Formula  Symmetry  System  Functional  Mean atomic volume [Å³ per atom]  measured
CdMg2Bi2  P-3m1  -  r²SCAN+D3(BJ)  28.3  -
AgW4  I4/mmm, No. 139  -  PET-OMat-S (machine-learned potential)  16.5  -
Na3Li3CoO4  P63mc  -  PBE+U  11.2  -
NaCl  -  +3% uniaxial strain along [111]  GGA-PBEsol  22.2  unstrained NaCl (Fm-3m): volume 22.19 Å³/atom (diffraction)
Zr2CuLaO6  P4/mmm, No. 123  -  GGA-PBE  14.0  -
ordered Hf0.75Zr0.25O2  Pmm2, No. 25  -2.4% biaxial strain in the (100) plane  GGA-PBE  11.0  -
InP  -  -1% biaxial strain in the (001) plane  GGA-PBE  26.2  unstrained InP (F-43m): volume 25.27 Å³/atom (diffraction)
HfSn3Se8  Cmmm  at 1 GPa  GGA-PBEsol  24.7  -
NbOCl3  P4_2/mnm, No. 136  at 1.5 GPa  r²SCAN+D3(BJ)  21.1  NbOCl3 (P42/mnm) at ambient pressure: volume 23.40 Å³/atom (diffraction)
VGaO4  Cmmm, No. 65  -  MACE-MPA-0+D3(BJ) (machine-learned potential)  10.1  -
Li3Y  Fm-3m, No. 225  -  GGA-PBEsol  22.7  -
Cu4RbTe3  P4/mmm, No. 123  +4.5% biaxial strain in the (001) plane  GGA-PBEsol  23.5  -
Pb3Ag  Pm-3m, No. 221  -  GGA-PBE  28.4  -
InCl3  P-3m1, No. 164  at 12 GPa  GGA-PBEsol  20.4  -
In2HgTe4  C2, No. 5  -  LDA  33.8  In2HgTe4 (I-4): volume 33.81 Å³/atom (diffraction)
YScO3  P2/m  -1% biaxial strain in the (001) plane  PET-OMAD-S+D3(BJ) (machine-learned potential)  11.8  -